When MoW₂TaN₄ (Amm2) is calculated with r2SCAN, the volume is 10.3 Å³/atom.
When gamma-In2S3 (P-3m1) is calculated with r2SCAN, the volume is 23.6 Å³/atom. In the lab, In2S3 (R-3c) shows a volume of 21.83 Å³/atom (diffraction).
When PtCoSi₄ (P4/mmm) (at p = 3 GPa) is calculated with r2SCAN, the volume is 13.9 Å³/atom.
We ran optB88-vdW on Ir4Cu3 (R3) (at 20 GPa) and found that its volume is 12.7 Å³/atom.
When CaBeZn2O4 (I-42m) is calculated with HSE06, the volume is 11.0 Å³/atom.
We ran r2SCAN on InCa₂PN₄ (Pmn2₁) and found that its volume is 14.3 Å³/atom.
We ran r2SCAN+rVV10 on Pd₂TiHf₃ (P4mm) and found that its volume is 18.2 Å³/atom.
When PbSi₃ (P6̄m2) is calculated with rMS-RPBEl, the volume is 24.6 Å³/atom.
We ran PET-OMat-S+D3(BJ) (machine-learned potential) on CaBaPCl (R3m) and found that its volume is 29.5 Å³/atom.
We ran r2SCAN on WNb2 (P-1) and found that its volume is 17.2 Å³/atom.
When InCdCo₄Ge₄ (C2/m) is calculated with HISS, the volume is 14.5 Å³/atom.
We ran vdW-DF-cx on Ni₂Zr (Fd3̄m) and found that its volume is 13.5 Å³/atom. Measurements on it find a volume of 13.78 Å³/atom (diffraction).
We ran r2SCAN on HfFe₄Si₃ (P4/mmm) (-1% biaxial strain parallel to (001)) and found that its volume is 11.2 Å³/atom.
When ZnLa₂Mg (Fm3̄m) is calculated with optB86b-vdW, the volume is 27.9 Å³/atom.
When BaNaAs (F4̄3m) is calculated with SCAN+rVV10, the volume is 34.2 Å³/atom.
We ran AM05 on ZnHgSSe (P3m1) (+2% biaxial strain parallel to (0001)) and found that its volume is 24.7 Å³/atom.
We ran rVV10 on GaHgSTe (P3̄m1) and found that its volume is 26.6 Å³/atom.
We ran MACE-MPA-0 (machine-learned potential) on CsCl-type GaCo and found that its volume is 12.0 Å³/atom. Measurements on it find a volume of 11.92 Å³/atom (diffraction).
When CdRbCl₃ (P6₃/mmc) (+1.5% biaxial strain parallel to (101̄0)) is calculated with HSE06, the volume is 30.9 Å³/atom. Experiment gives unstrained CdRbCl3 (Pnma) a volume of 26.90 Å³/atom (diffraction).
When Cr₃Sr₂As₂O₂ (I4̄m2) is calculated with mBEEF, the volume is 17.2 Å³/atom.
We ran HSE06 on Al₇P₆Sb (R3m) and found that its volume is 21.6 Å³/atom.
We ran PBEsol on KPbIrH6 (F-43m) and found that its volume is 12.3 Å³/atom.
We ran PET-OMat-S (machine-learned potential) on SnPb₃O₆ (R3̄) (at p = 3 GPa) and found that its volume is 14.6 Å³/atom.
We ran r2SCAN on HgAu₂SiS₃Se (Cm) and found that its volume is 23.9 Å³/atom.
When Y₆Ge₃Se₂S (C2/m) (+1.5% biaxial strain parallel to (001)) is calculated with r2SCAN, the volume is 25.1 Å³/atom.
When WTi₂C₂Si (P6̄m2) is calculated with PET-MAD-S 1.6 (machine-learned potential), the volume is 11.9 Å³/atom.
When ZnCa₄O₅ (I4) is calculated with MACE-MPA-0 (machine-learned potential), the volume is 13.4 Å³/atom.
We ran HSE06 on AgCaSrAs (F4̄3m) and found that its volume is 26.5 Å³/atom.
When CaAgYZn (P4mm) is calculated with PET-OMat-S (machine-learned potential), the volume is 24.4 Å³/atom.
We ran r2SCAN-L on LaPt3Al2 (P6/mmm) and found that its volume is 18.4 Å³/atom.
We ran HSE06 on GaPtCa₂N (P4/mmm) and found that its volume is 19.1 Å³/atom.
When LiS (P-1) is calculated with PBEsol, the volume is 17.2 Å³/atom.